Simulation summary

C<sub>14</sub>H<sub>8</sub>Fe<sub>2</sub>N<sub>6</sub>O<sub>4</sub>S<sub>4</sub> (No. 2) (under 4 GPa) was studied in HSE06+D3, where its magnetic moment equals 0.05 μB per atom.
Within DFT (PBEsol), Fe3 Ni2 Pt1 (No. 156) is found to have a magnetic moment of 1.56 μB per atom.
Within r2SCAN meta-GGA, Ga2 Ge1 Mn5 (No. 119) ((001)-plane biaxial strain: +2%) (remark: not the ground state) is found to have a magnetic moment of 0.00 μB per atom.
Within DFT (PBEsol), langasite Ba<sub>3</sub>Fe<sub>3</sub>Si<sub>2</sub>TaO<sub>14</sub> (up-up-down spin configuration) is found to have a magnetic moment of 0.22 μB per atom.
MoMnGaC (P-3m1) was studied in DFT-LDA, where its magnetic moment equals 0.53 μB per atom.
Within r2SCAN+rVV10, As1 Li1 Mn1 O1 (No. 51) is found to have a magnetic moment of 0.00 μB per atom.
Ga2 Mn5 Pb1 (No. 119) was studied in DFT (PBEsol) (remark: not the ground state), where its magnetic moment equals 0.00 μB per atom.
Within DFT (PBEsol), Ti2FeCo2 (Immm) is found to have a magnetic moment of 0.27 μB per atom.
Mo3 S2 Se4 Te2 Ti1 (No. 156) was studied in r2SCAN+D3(BJ), where its magnetic moment equals 0.10 μB per atom.
FeCo5Al4 (P4/mmm) was studied in DFT-LDA, where its magnetic moment equals 0.49 μB per atom.
Al7 Co5 (No. 38) ([100], [010] shear strain component = +3%) was studied in r2SCAN meta-GGA, where its magnetic moment equals 0.25 μB per atom.
Co1 Pb1 S2 (No. 129) (ferromagnetic) was studied in DFT (PBEsol) (remark: doubtful), where its magnetic moment equals 0.04 μB per atom.
Within WC, Ni2 Pt1 (No. 164) is found to have a magnetic moment of 0.53 μB per atom.
Within r2SCAN meta-GGA, L10 NiFe ([001], [110] shear strain component = +2.25%) is found to have a magnetic moment of 1.76 μB per atom. Experimentally, unstrained Fe0.5Ni0.5 (alloy, Fm-3m) has a saturation moment per atom of 1.65 μB (magnetisation).
Within MS0, Cu1 Ga2 In2 O8 Zn1 (No. 6) is found to have a magnetic moment of 0.07 μB per atom.
PtCo5Al6 (Cmmm) (at 8 GPa) was studied in SOGGA, where its magnetic moment equals 0.10 μB per atom.
Within DFT (PBEsol), Fe4CoNi15 (P4/mmm) is found to have a magnetic moment of 1.13 μB per atom.
Within r2SCAN meta-GGA, Co1 F6 Rb2 (No. 225) (uniaxial strain ∥ [001]: -3.6%, transverse dimensions constant) is found to have a magnetic moment of 0.56 μB per atom.
Within r2SCAN meta-GGA, copper(II) sulfate (CuSO<sub>4</sub>) (No. 15) is found to have a magnetic moment of 0.17 μB per atom.
L10 CoPt (No. 123) ((001)-plane biaxial strain: -0.75%) was studied in r2SCAN meta-GGA, where its magnetic moment equals 1.21 μB per atom. Measurements on unstrained CoPt (P4/mmm) find a net moment of 1.2 μB/atom.
Within DFT-LDA, NbMnAl (P63/mmc) (on the lattice of NbMnGa) is found to have a magnetic moment of 0.58 μB per atom.
Ag2 Co4 Ta1 Ti1 (No. 115) was studied in r2SCAN meta-GGA (remark: doubtful: the cells may be in different spin or electronic states, so their differences needn't come from the stated change), where its magnetic moment equals 0.10 μB per atom.
Within v2-sregTM, In1 Mn2 Ta1 (No. 123) is found to have a magnetic moment of 0.48 μB per atom.
Within DFT (PBEsol), Fe2 Li2 O5 Se2 Sr3 (No. 139) is found to have a magnetic moment of 0.56 μB per atom.
Within HSE06 hybrid DFT, Be1 Ca1 Fe1 O6 Sr1 (No. 216) is found to have a magnetic moment of 0.40 μB per atom.
Within DFT-LDA, Mo1 Re1 S3 Se1 (No. 156) (under 4 GPa) is found to have a magnetic moment of 0.00 μB per atom.
Within HSE06 hybrid DFT, Cr2 O5 Sr1 (No. 11) is found to have a magnetic moment of 0.00 μB per atom.
Cr2Fe (P-3m1) was studied in PBEsol+SOC, where its magnetic moment equals 0.68 μB per atom.
Cr1 Ni3 (No. 47) ((001)-plane biaxial strain: +0.5%) was studied in optB86b-vdW, where its magnetic moment equals 0.01 μB per atom.
Fe1 Pd1 Zr2 (No. 123) (spin spiral, turn angle 120°) was studied in DFT (PBEsol), where its magnetic moment equals 0.00 μB per atom.
Within DFT (PBEsol), Sr2FeWSe6 (Fm-3m) is found to have a magnetic moment of 0.39 μB per atom.
C<sub>12</sub>H<sub>12</sub>F<sub>4</sub>CuN<sub>2</sub> (No. 2) was studied in HSE06+D3(BJ), where its magnetic moment equals 0.03 μB per atom.